DFT results

## VTaN$_2$ (space group P$\bar{6}$m2, hexagonal)
DFT (PBEsol) results
lattice parameter a: 2.838 Å
lattice constant c: 5.490 Å
ρ: 11.27 g/cm³
mean nearest-neighbour (NN) spacing: 2.113 Å

## Cd$_2$CaP$_2$ (space group P$\bar{3}$m1, trigonal), under biaxial strain of +1.2% in the (0001) plane
DFT (PBEsol) results
lattice parameter a: 4.303 Å
lattice constant c: 6.873 Å
ρ: 4.925 g/cm³
mean nearest-neighbour (NN) spacing: 2.693 Å
smallest first-neighbour distance of phosphorus: 2.622 Å
maximum first-shell P–neighbour separation r$_{max}$: 2.976 Å
expt.: unstrained Cd2CaP2 (CaAl2Si2 type, P-3m1): density = 4.87 g/cm³ (X-ray density, X-ray diffraction); unstrained Cd2CaP2 (P-3m1): a = 4.277, c = 7.031 Å (diffraction)

## L11 AgSbTe$_2$
DFT (PBEsol) results
lattice parameter a: 4.282 Å
lattice constant c: 20.37 Å
ρ: 7.466 g/cm³
mean nearest-neighbour (NN) spacing: 2.966 Å
expt.: a = 4.295, c = 21.073 Å (neutron powder diffraction); AgSbTe2 (Fm-3m): density = 7.12 g/cm³ (composition possibly Ag19Sb29Te52)

## alpha-Ga, at a pressure of 20 GPa
DFT (PBEsol) results
lattice parameter a: 4.145 Å
lattice constant c: 4.195 Å
ρ: 7.418 g/cm³
mean nearest-neighbour (NN) spacing: 2.320 Å
smallest first-neighbour distance of gallium: 2.320 Å
maximum first-shell Ga–neighbour separation r$_{max}$: 2.579 Å
expt.: Ga (A11, Cmce): a = 4.52 Å (293 K, on the paper's own axes); Ga (complex, Cmce) at ambient pressure: density = 5.91 g/cm³ (298 K)

## CuInTe2 (space group I-42d), at 6 GPa
DFT (PBEsol) results
lattice parameter a: 5.995 Å
lattice constant c: 12.00 Å
ρ: 6.677 g/cm³
mean nearest-neighbour (NN) spacing: 2.537 Å
smallest first-neighbour distance of copper: 2.471 Å
maximum first-shell Cu–neighbour separation r$_{max}$: 2.471 Å
expt.: CuInTe2 (I-42d) at ambient pressure: a = 6.17 Å (298 K); CuInTe2 (chalcopyrite, I-42d) at ambient pressure: density = 6.1 g/cm³

## zinc-blende AlAs (space group F-43m), +0.8% biaxial strain in the (111) plane
DFT (PBEsol) results
lattice parameter a: 5.707 Å
ρ: 3.642 g/cm³
mean nearest-neighbour (NN) spacing: 2.463 Å
smallest first-neighbour distance of arsenic: 2.463 Å
maximum first-shell As–neighbour separation r$_{max}$: 2.474 Å
strain perpendicular to the (111) plane: -0.431 %
expt.: unstrained AlAs (F-43m): a = 5.66 Å (298 K); unstrained AlAs (zincblende, F-43m): density = 3.76 g/cm³ (calculated from lattice parameter)

## CuScS$_2$ (space group P3m1, trigonal), -0.8% [0001] uniaxial strain
DFT (PBEsol) results
lattice parameter a: 3.710 Å
lattice constant c: 5.870 Å
ρ: 4.096 g/cm³
mean nearest-neighbour (NN) spacing: 2.320 Å
smallest first-neighbour distance of sulfur: 2.240 Å
maximum first-shell S–neighbour separation r$_{max}$: 2.525 Å
expt.: unstrained CuScS2 (trigonal, P3m1): a = 3.733, c = 6.098 Å (single crystal)

## ZnSiN$_2$ (space group R3m, rhombohedral), under biaxial strain of -1.5% in the (0001) plane
DFT (PBEsol) results
lattice parameter a: 3.010 Å
lattice constant c: 15.60 Å
ρ: 4.944 g/cm³
mean nearest-neighbour (NN) spacing: 1.768 Å
smallest first-neighbour distance of nitrogen: 1.647 Å
maximum first-shell N–neighbour separation r$_{max}$: 2.082 Å

## ordered Ga$_{0.5}$Al$_{0.5}$N (space group R3m, rhombohedral), at a pressure of 3 GPa
DFT (PBEsol) results
lattice parameter a: 3.123 Å
lattice constant c: 15.29 Å
ρ: 4.812 g/cm³
mean nearest-neighbour (NN) spacing: 1.896 Å
smallest first-neighbour distance of aluminum: 1.879 Å
maximum first-shell Al–neighbour separation r$_{max}$: 1.898 Å

## CaCN$_2$ (space group R$\bar{3}$m, rhombohedral), +3% [0001] uniaxial strain
DFT (PBEsol) results
lattice parameter a: 3.612 Å
lattice constant c: 15.22 Å
ρ: 2.320 g/cm³
mean nearest-neighbour (NN) spacing: 1.542 Å
smallest first-neighbour distance of calcium: 2.457 Å
maximum first-shell Ca–neighbour separation r$_{max}$: 2.457 Å
expt.: unstrained CaCN2 (F5_1 type, R-3m): a = 3.68, c = 14.88 Å; unstrained CaCN2 (R-3m): density = 2.29 g/cm³ (given as specific gravity)

## ordered Sc$_{0.5}$Al$_{0.5}$N (space group P4/mmm, tetragonal), -0.5% [110] uniaxial strain
DFT (PBEsol) results
lattice parameter a: 3.028 Å
lattice constant c: 4.316 Å
ρ: 4.194 g/cm³
mean nearest-neighbour (NN) spacing: 2.135 Å
smallest first-neighbour distance of scandium: 2.135 Å
maximum first-shell Sc–neighbour separation r$_{max}$: 2.158 Å

## kotulskite (PdTe) (space group P6$_3$/mmc, hexagonal), at a pressure of 1 GPa
DFT (PBEsol) results
lattice parameter a: 4.147 Å
lattice constant c: 5.596 Å
ρ: 9.326 g/cm³
mean nearest-neighbour (NN) spacing: 2.773 Å
smallest first-neighbour distance of tellurium: 2.773 Å
maximum first-shell Te–neighbour separation r$_{max}$: 2.773 Å
expt.: PdTe (NiAs type, P63/mmc) at ambient pressure: a = 4.152, c = 5.672 Å (298 K); PdTe (kotulskite, nickeline type, P63/mmc) at ambient pressure: density = 9.18 g/cm³